Computed values

rhombohedral C$_2$Ge$_3$Si$_5$ (R3m), at 8 GPa; GGA-PBEsol; lowest ω$_{opt}$(Γ) (< 0 if imaginary): 46.94 1/cm
Ta7Pt (I4/mmm); HSE; lowest ω$_{opt}$(Γ) (< 0 if imaginary): 98.73 1/cm
alpha-cristobalite GeO$_2$ (P4$_1$2$_1$2); r²SCAN; lowest ω$_{opt}$(Γ) (< 0 if imaginary): 71.50 1/cm; ε$_∞$ (isotropic average): 2.777; mean long-wavelength refractive index: 1.666; optical birefringence (extraordinary minus ordinary): -0.005 [lab value: GeO2 (P42/mnm): electronic permittivity = 4.1 (in the basal plane); GeO2 (amorphous): refractive index = 1.607 (at 589 nm); GeO2 (hexagonal, P3121): size of the birefringence = 0.04]
rhombohedral BaLa$_2$O$_6$Zr (R3); SevenNet-l3i5 (machine-learned potential); lowest ω$_{opt}$(Γ) (< 0 if imaginary): 79.79 1/cm
hexagonal AcRbS$_2$ (P6$_3$/mmc); SevenNet-0 (machine-learned potential); lowest ω$_{opt}$(Γ) (< 0 if imaginary): 24.41 1/cm
orthorhombic NiPt$_2$W (Pmmm); HSE; lowest ω$_{opt}$(Γ) (< 0 if imaginary): 98.94 1/cm
wurtzite BeS, at 3 GPa; GGA-PBEsol; lowest ω$_{opt}$(Γ) (< 0 if imaginary): 154.4 1/cm; average lattice thermal conductivity at 300 K: 187.9 W/(m·K); lattice thermal conductivity κ$_⊥$ (normal to c) at 300 K: 194.8 W/(m·K); lattice thermal conductivity in the c direction at 300 K: 174.1 W/(m·K); average κ$_L$ at 300 K (isotopically pure): 211.0 W/(m·K)
rhombohedral CuSr$_2$Zn (R3m); r²SCAN; lowest ω$_{opt}$(Γ) (< 0 if imaginary): 63.73 1/cm
cubic CaCs$_2$H$_6$Sr (Fm-3m); PET-MAD-S 1.6 (machine-learned potential); lowest ω$_{opt}$(Γ) (< 0 if imaginary): 73.47 1/cm
rhombohedral Mo$_6$Ta (R-3m), +1% biaxial strain in the (0001) plane; r²SCAN; lowest ω$_{opt}$(Γ) (< 0 if imaginary): 157.5 1/cm
KCaI2Br (P1), +1% biaxial strain in the (001) plane; GGA-PBEsol; lowest ω$_{opt}$(Γ) (< 0 if imaginary): 29.96 1/cm; ε$_∞$ (isotropic average): 3.135; mean long-wavelength refractive index: 1.771
cubic GaSb, +4.5% shear strain between [110] and [001]; vdW-DF-C09; lowest ω$_{opt}$(Γ) (< 0 if imaginary): 218.2 1/cm
monoclinic Ge$_2$PbSi (C2/m); PET-OMAD-S (machine-learned potential); lowest ω$_{opt}$(Γ) (< 0 if imaginary): 23.48 1/cm
cubic LiPbRhTi (F-43m); DFT-LDA; lowest ω$_{opt}$(Γ) (< 0 if imaginary): 170.4 1/cm
rhombohedral In$_5$N$_4$P (R3m), -2.25% uniaxial strain along [0001], other dimensions held; GGA-PBEsol; lowest ω$_{opt}$(Γ) (< 0 if imaginary): 33.37 1/cm
tetragonal NiPtTiZn (I-4m2), -1.5% uniaxial strain along [100]; GGA-PBEsol; lowest ω$_{opt}$(Γ) (< 0 if imaginary): 143.7 1/cm